CdZnO2 (space group Pmc21), (010) surface, 6.0 Å film by DFT-LDA => valence band maximum below the vacuum level 6.48 eV
bulk Janus 3R-MoSSe, two-dimensional structure, 3 layers by PBE+D3(BJ) (remark: doubtful) => valence band maximum below the vacuum level 5.85 eV
(1 1 1)-oriented Ge surface, 6.7 Å film, hydrogen-capped by GGA-PBEsol => valence band maximum below the vacuum level 4.63 eV
trigonal SSeZr (space group P3m1), two-dimensional structure, 2 layers by rev-vdW-DF2 (remark: doubtful) => valence band maximum below the vacuum level 5.93 eV
(1 0 0)-oriented beta-Ga$_{2}$O$_{3}$ surface (space group C2/m), 12.1 Å film by PW91 => valence band maximum below the vacuum level 7.07 eV
(0 0 1)-oriented rock salt HNa surface, 21.5 Å film by HSE06@PBE => valence band maximum below the vacuum level 4.91 eV
1T-Se$_{2}$Sn (space group P-3m1), two-dimensional structure, 2 layers by HSE => valence band maximum below the vacuum level 6.46 eV
Ta2O5 (space group Cmmm), (110) surface, 14.9 Å film by r²SCAN => valence band maximum below the vacuum level 6.77 eV
(11-20)-oriented rhombohedral As$_{5}$Ga$_{2}$In$_{3}$ surface (space group R3m), 8.4 Å film by r²SCAN => valence band maximum below the vacuum level 5.18 eV
rhombohedral Bi2Se3 (space group R-3m), sheet, 1 layer by PBE+D3(BJ) => valence band maximum below the vacuum level 5.94 eV
rhombohedral GeSb$_{2}$Te$_{4}$ (space group R3m), two-dimensional structure, 2 layers by r²SCAN (remark: doubtful) => valence band maximum below the vacuum level 5.19 eV
rutile (O$_{2}$Ti), (0 0 1) surface plane, 7.3 Å film by DFT-LDA => valence band maximum below the vacuum level 5.97 eV; vs experimental value: ionisation energy = 7.57 eV (single crystal, (001) face, UPS work function plus XPS valence-band edge)